B1 Ca1 Ir1 O5 (C2/c)
functional: DFT (r2SCAN)
atomic volume: 10 Å³ per atom

Pd1 Sb1 Sr1 (Pnma)
functional: r2SCAN+rVV10
atomic volume: 24 Å³ per atom

AgInTe2 (I-42d)
functional: HSEsol
atomic volume: 33 Å³ per atom
observed: volume = 33.02 Å³/atom (diffraction)

Cr2 O3 (P2_1/c)
functional: r2SCAN+U
atomic volume: 10 Å³ per atom
observed: Cr2 O3 (R-3c): volume = 9.65 Å³/atom (diffraction)

Co6 Ge6 Sc1 (P6/mmm)
functional: DFT (PBE)
atomic volume: 13 Å³ per atom

CoOsO4 (F-43m)
functional: DFT (PBE)
atomic volume: 25 Å³ per atom

Cs3 Fe1 O4 (Pnma)
functional: r2SCAN+U
atomic volume: 23 Å³ per atom

Br1 F2 Lu1 (Pmmn)
functional: HSE06+D3
atomic volume: 18 Å³ per atom

CuAuO2 (R-3m)
functional: DFT (r2SCAN)
atomic volume: 12 Å³ per atom

LiMn2AsO6 (P1)
functional: r2SCAN+U
atomic volume: 10 Å³ per atom

Ca1 N2 Sn1 (I4_1/amd)
functional: DFT (r2SCAN)
atomic volume: 13 Å³ per atom

ZrNS (P-3m1)
functional: DFT (r2SCAN)
atomic volume: 16 Å³ per atom